DFT results

PBE+D3 gives a (100) thin film of CaN2 (thickness of about 9 Å, with substitution of the outermost Ca by Sr) a density of states within about 0.2 eV of the Fermi energy of 0.625 states/eV per atom.
HSE06+D3(BJ) gives the (11-20) surface of BaAgAs in P63/mmc (11.4 Å film) an EA of 3.13 eV.
DFT (PBE) gives a zirconium dopant on a scandium site (site 2 of 2) in ordered Sc0.75Al0.25N in I4/mmm, tetragonal (1 in every 12 substituted) a unit cell dimension a of 4.460 Å, a c of 8.777 Å, an average nearest-neighbor distance at the 6-coordinate dopant site of 2.237 Å and a ΔV_atom/V_atom of 0.253 %.
DFT (PBE) predicts that SnC3Si12 in P3m1 has a mean atomic volume of 17.2 Å3/atom.
r2SCAN meta-GGA gives a (001) thin film of YbTe (thickness: approx. 12 Å) (remark: 4f levels left out) an EA of 3.23 eV.
PBE0@PBE predicts that Se in P3121, trigonal has a calculated largest gap near EF of 1.647 eV and a calculated HOMO-LUMO gap of 1.647 eV. Measurements on it find a band gap of 1.8 eV (hexagonal selenium, quoted experimental value).
DFT (PBEsol) predicts that a bismuth dopant on a tellurium site (next to 2 Cd, 1 Mg and 1 Zn) in ordered Mg0.25Cd0.5Zn0.25Te in Amm2, orthorhombic (1 in every 16 substituted) has a calculated largest gap near EF of 0.614 eV and a calculated HOMO-LUMO gap of 0.000 eV.
DFT (PBE) predicts that a germanium dopant on an arsenic site (site 1 of 2) in ordered AlP0.2As0.4Sb0.4 in P1, triclinic (1 in every 6 substituted) has a unit cell dimension a of 4.117 Å, a lattice parameter b of 5.933 Å, a c of 11.03 Å, an average nearest-neighbor distance at the 4-coordinate dopant site of 2.474 Å and a ΔV_atom/V_atom of 0.125 %.
DFT (PBEsol) predicts that NiHfSi in F-43m, cubic has a mean atomic volume of 15.6 Å3/atom.
DFT (PBE) predicts that a nickel dopant on an iron site in CoFe2Mn in P2/m, monoclinic (25% Ni doping) has a density of states within about 0.4 eV of the Fermi energy of 1.204 states/eV per atom, a spin polarization P close to the Fermi level of -7.24 %, a cell spin magnetic moment of 16.86 Bohr magnetons and a maximum site-projected spin moment of 2.635 Bohr magnetons.
HSE06 hybrid DFT gives a silicon dopant on a gallium site (next to 1 As and 3 P) in Ga3PAsSb in P3m1, trigonal (1 in every 12 substituted) (remark: doubtful) a cell spin magnetic moment of 0.000 Bohr magnetons and a maximum site-projected spin moment of 0.000 Bohr magnetons.
WC gives neutral interstitial hydrogen in Zn2SrSb2 in P-3m1, trigonal (30-site supercell) a density of states within about 0.4 eV of the Fermi energy of 0.103 states/eV per atom.
r²SCAN+rVV10 predicts that a two-dimensional crystal of BN in P-6m2, hexagonal (layer count 5) has a mh* (harmonic average over directions) of 2.844 m₀.
DFT-LDA predicts that Sb substituting for Te in LaTeF in P4/nmm (1 in 8) (remark: doubtful: the moment doesn't fit the electron count, so bands are partly filled on this k-mesh) has a cell spin magnetic moment of 0.555 Bohr magnetons and a maximum site-projected spin moment of 0.269 Bohr magnetons.
DFT (PBEsol) predicts that ordered Mg0.125Zn0.875O in Amm2, orthorhombic has a calculated largest gap near EF of 0.861 eV and a calculated HOMO-LUMO gap of 0.861 eV.
WC predicts that the (0001) surface of hexagonal-diamond Ge in P63/mmc (13.2 Å film, hydrogen-capped) has an EA of 4.04 eV.
EAM (force field) gives Fe3Pt2Ni in C2/m, monoclinic a G_VRH of 39.73 GPa, a Hill Young's modulus EH of 111.1 GPa, a Γ-point frequency of the computational cell's topmost phonon branch of 263.5 cm-1, a ΔH_mix relative to NiFe (R-3m) and PtFe (R-3m) of -35.50 meV/atom, a Hill-averaged Poisson ratio of 0.398 and a longitudinal sound velocity vl (polycrystalline) of 4.046 km/s.
DFT (PBEsol) gives zinc-blende CdS in F-43m a mean atomic volume of 24.8 Å3/atom. When it is measured, the volume is 24.81 Å³/atom (diffraction).
DFT (PBE) gives a neutral Pb vacancy (site 1 of 2) in Pb3Ti2SnO9 in Cmm2 (30-atom cell) an average outward displacement of the defect's nearest neighbors of 0.216 Å and a maximum atomic displacement in the host lattice of 0.592 Å.
DFT-LDA predicts that a silver dopant on a zinc site in ordered Cd0.5Zn0.5Se0.5Te0.5 in R3m, rhombohedral (1 in every 7 substituted) (remark: doubtful: it includes the strain energy of another functional's geometry) has a substitutional energy of 1.50 eV.
rev-vdW-DF2 predicts that Mo2W (001) in Fmmm, orthorhombic (d_slab = 6.7 Å) has a density of states within about 0.2 eV of the Fermi energy of 0.986 states/eV per atom.
DFT (PBEsol) predicts that Co2Mn in P-3m1, trigonal has a formation energy of 0.08 eV/atom.
DFT-LDA predicts that the (100) surface of θ-Al2O3 in C2/m (11.5 Å film) has an ionization energy of 7.27 eV.
DFT-LDA gives the (111) surface of cuprite-type Ag2O in Pn-3m (5.4 Å film) a calculated VBM–CBM gap of 0.76 eV. In the lab, bulk Ag2O (Pn-3m) shows a band gap of 1.46 eV.
DFT (PBE) gives the (110) surface of tetrataenite (FeNi) (d_slab = 10.5 Å) a density of states within about 0.2 eV of the Fermi energy of 0.797 states/eV per atom and a maximum site-projected spin moment of 3.042 Bohr magnetons.
r2SCAN meta-GGA predicts that a fluorine dopant on a carbon site in Zr3CN in R3c, rhombohedral (1 in every 6 substituted) has a substitutional energy of -2.69 eV.
PET-OMAD-S+D3(BJ) (machine-learned potential) gives ordered BiSbSe1.5Te1.5 in Pm, monoclinic a mean atomic volume of 28.0 Å3/atom.
LAK gives a phosphorus dopant on a silicon site (site 2 of 4) in CSi7 in P-4m2, tetragonal (1 in every 28 substituted) a density of states within about 0.4 eV of the Fermi energy of 0.104 states/eV per atom.
SCAN predicts that ordered Si0.5Sn0.125Ge0.375 in P21/m, monoclinic (remark: doubtful: it includes the strain energy of another functional's geometry) has a formation energy of 0.09 eV/atom.
DFT (PBE) gives a neutral tellurium vacancy (site 2 of 3) in ordered SnSSe0.25Te0.75 in Cm, monoclinic (24-site supercell, all Δμ = 0 relative to the elemental phases) a defect formation energy of 0.40 eV.
HSE06@PBE predicts that NbGaO4 (010) in Cmmm, orthorhombic (d_slab = 13.4 Å) has a calculated VBM–CBM gap of 3.83 eV.
HSE06@PBE predicts that KI (001) in Fm-3m, cubic (d_slab = 14.0 Å) has an EA of 1.44 eV. When KI (Fm-3m) is measured, the electron affinity is 1.1 eV.